- trigonal TlMnAsI6 in P312, no. 149: GGA-PBEsol mean electron mass 0.71 electron masses
- cubic CaYAuSn in F-43m, no. 216, (110) face, film thickness 7.8 Å: optB88-vdW calculated band gap 0.00 eV
- rhombohedral TiSe2O6 in R3, no. 146, vanadium dopant on a Ti site, 1 of 4 replaced: LDA (remark: doubtful: it includes the strain energy of another functional's geometry) substitution energy 2.67 eV
- monoclinic BaSr2Au3O6 in C2/m, no. 12: GGA-PBEsol volume 20.4 Å³ per atom
- orthorhombic ordered Cd0.5Zn0.5O in Pna2_1, no. 33, (010) face, film thickness 6.9 Å: GGA-PBEsol ionization potential 5.94 eV
- orthorhombic HgSe in Pnma, no. 62: HSE06+D3 volume 29.1 Å³ per atom [experimental value: HgSe (F-43m): volume = 28.07 Å³/atom (diffraction)]
- rhombohedral VMo6 in R-3m, no. 166: r²SCAN density of states within about 0.4 eV of the Fermi level 0.521 states/eV per atom
- triclinic Sn2Si5 in P1, no. 1, P dopant on a Si site (PSi) (site 7 of 10), 1 of 20 replaced: HSE substitution energy 0.53 eV